Calculated properties

| formula | space group | measured | method | modulus of elasticity in shear [GPa] | Young's modulus (Y) [GPa] |
|---|---|---|---|---|---|
| HfZr2Rh3 | Immm, No. 71 | - | r2SCAN | 62 | 167 |
| Fe7Ni3 | C2/m | - | r2SCAN | 69 | 183 |
| CuCd2InSe4 | I-42m, No. 121 | - | r2SCAN+rVV10 | 18 | 49 |
| CaYBiSe4 | P2/m, No. 10 | - | r2SCAN+rVV10 | 29 | 72 |
| Sr2ScGaO5 | Ima2, No. 46 | - | r2SCAN | 63 | 162 |
| Pd3B | Pnma, No. 62 | - | r2SCAN | 56 | 154 |
| Cu2MnAl Heusler alloy | Fm-3m, No. 225 | shear modulus = 50.9 GPa (300 K, Hill average of the elastic constants measured by Michelutti et al.), Young's modulus = 132.2 GPa (300 K, Hill average of the elastic constants measured by Michelutti et al.) | r2SCAN | 54 | 142 |
| Ba3SbBO3 | P63/mmc | - | r2SCAN | 28 | 71 |